| Crystal | Symmetry | System | Functional | Remark | Highest-frequency Γ mode without LO–TO splitting [cm⁻¹] | observed |
|---|---|---|---|---|---|---|
| CoPbH3 | Cmcm | - | r2SCAN+rVV10 | without LO-TO splitting | 2336 | - |
| InB3N4 | P3m1 | - | DFT (PBE) | without LO-TO splitting | 1176 | - |
| Mg2PbAsBr3 | P4/mmm | - | DFT (PBE) | without LO-TO splitting | 177 | - |
| rock-salt HfC | Fm-3m | - | DFT (PBEsol) | without LO-TO splitting | 450 | - |
| SnPbO3 | P4mm | - | vdW-DF | without LO-TO splitting | 561 | - |
| Bi2Mg2Ca | P-3m1 | +1% uniaxial strain along [1-100] | DFT (r2SCAN) | without LO-TO splitting | 240 | - |
| graphite (C) | P63/mmc | +3% biaxial strain in the (0001) plane | r2SCAN+rVV10 | without LO-TO splitting | 1404 | unstrained C (graphite, P63/mmc): highest zone-centre phonon = 1587 cm⁻¹ (single crystal, E1u mode, infrared-active) |
| Zn5CdS3Te3 | P3m1 | - | PET-OMAD-S (machine-learned potential) | without LO-TO splitting | 320 | - |
| zircon-type ScPO4 | I41/amd | -0.75% uniaxial strain along [110] | DFT (PBEsol) | without LO-TO splitting | 1055 | - |
| LuLaO3 | P21/m | - | MACE-MPA-0 (machine-learned potential) | without LO-TO splitting | 529 | - |
| chalcopyrite InLiS2 | I-42d | - | DFT (PBEsol) | without LO-TO splitting | 400 | InLiS2 (Pna21): highest zone-centre phonon = 400.4 cm⁻¹ (single crystal, polarized infrared reflectivity fit) |
| CrCl3 | - | two-dimensional structure | DFT (PBE) | without LO-TO splitting | 366 | - |
| Mo2SeS3 | - | sheet, +1.6% biaxial strain in its plane | DFT-LDA | without LO-TO splitting | 454 | - |
| SiC | P3m1 | - | GFN1-xTB (tight binding) | without LO-TO splitting | 830 | SiC (3C (zinc blende), F-43m): highest zone-centre phonon = 797.5 cm⁻¹ (292 K, FTIR reflectance) |
| Sc4InN5 | R3m | - | SevenNet-0 (machine-learned potential) | without LO-TO splitting | 626 | - |
| ScAl2Sb3 | P-6m2 | - | MACE-MPA-0 (machine-learned potential) | without LO-TO splitting | 239 | - |